Compound  Symmetry  System  experiment  Functional  Remark  Calculated minimum direct band gap [eV]
ZnBr$_2$  #142  -  -  B3LYP  it relaxed far from the starting structure  5.00
zinc-blende AlP  -  at the r2SCAN geometry  smallest direct gap 3.6 eV (298 K, at zone centre)  B3LYP  -  4.59
Ba(N$_3$)$_2$  #11  -  -  LDA  -  3.79
1T-SnS$_2$  -  -  smallest direct gap 2.88 eV (CdI2 type, single crystal, forbidden direct transitions, optical absorption)  HSE06+D3  -  2.84
srebrodolskite (Ca$_2$Fe$_2$O$_5$)  -  -  -  B3LYP  -  3.29
CoP$_2$  #14  -  band gap 0.34 eV (powder, temperature dependence of resistivity)  HSE06+D3  -  0.54
SbSeI  #62  -  -  MS2  -  1.65
honeycomb Li$_2$IrO$_3$  -  -  band gap 0.34 eV (optical conductivity onset)  PBE0  -  2.36
2-MnP$_4$  #2  at the r2SCAN geometry  MnP4 (monoclinic 8-layer (8L), C2/c): band gap 0.28 eV (single crystal, thermal gap, twice the resistivity activation energy, resistivity vs temperature)  HSE06 with spin-orbit coupling  -  1.68
AuI  #138  -  -  BEEF-vdW  it relaxed far from the starting structure  2.56
CsYZnSe$_3$  #63  at the r2SCAN+rVV10 geometry  band gap 2.29 eV (orthorhombic, single crystal, (001) face)  B3LYP  -  3.49
1:2 ordered perovskite Ba$_3$MgTa$_2$O$_9$  -  at the r2SCAN geometry  -  HSE06  -  5.07
CsOH  #36  -  -  HSE06  -  5.28
Zn3P2S8  P-4n2  on the r2SCAN structure  band gap 3.12 eV (optical)  LC-ωPBE  -  8.65
YbCl$_2$  #61  -  -  HSE06, corrected for spin-orbit coupling  -  2.77
orthorhombic PdSe$_2$  -  at the r2SCAN geometry  -  G0W0@HSE06  -  1.70